Calculated properties

- cubic NiMoTiHf (space group #216): r2SCAN electron-phonon coupling constant λ 0.133, electrons' mean free path at 300 K 13.88 nm
- cubic SnZnRh (space group #216), on the lattice of AgZnSn: PBEsol electron-phonon coupling constant λ 0.569, electrons' mean free path at 300 K 6.487 nm
- rock salt tantalum carbide, -0.8% biaxial strain in the (110) plane: PBEsol electron-phonon coupling constant λ 0.745, electrons' mean free path at 300 K 4.953 nm; vs measured: unstrained TaC (rock salt, Fm-3m): electron–phonon coupling constant 0.65 (powder, by McMillan's formula, specific heat and Tc with McMillan formula)
- cubic RhNbTaTi (space group #216): PBEsol (remark: doubtful: two programs disagree under PBEsol) electron-phonon coupling constant λ 0.375
- orthorhombic V4CN3 (space group #35), on the lattice of Ta4CN3: r2SCAN (remark: doubtful) electron-phonon coupling constant λ 1.073, electrons' mean free path at 300 K 0.886 nm
- cubic Rh3Ir (space group #221): PBEsol electron-phonon coupling constant λ 0.394, electrons' mean free path at 300 K 7.322 nm
- tetragonal ZnIr2Y3 (space group #123): PBEsol (remark: doubtful) electron-phonon coupling constant λ 0.297
- orthorhombic CuMo3 (space group #71): r2SCAN electron-phonon coupling constant λ 0.679, electrons' mean free path at 300 K 3.831 nm
- SrCuIn (space group C2/m), on the lattice of SrAgIn: PBEsol electron-phonon coupling constant λ 0.481, electrons' mean free path at 300 K 5.477 nm
- tetragonal dizirconium silicide (space group #140): r2SCAN (remark: doubtful: two programs disagree under PBEsol) electron-phonon coupling constant λ 0.214
- cubic ScSrBa2 (space group #216): r2SCAN electron-phonon coupling constant λ 0.328, electrons' mean free path at 300 K 3.982 nm
- orthorhombic HfTi3C2N2 (space group #65): r2SCAN electron-phonon coupling constant λ 0.579, electrons' mean free path at 300 K 5.615 nm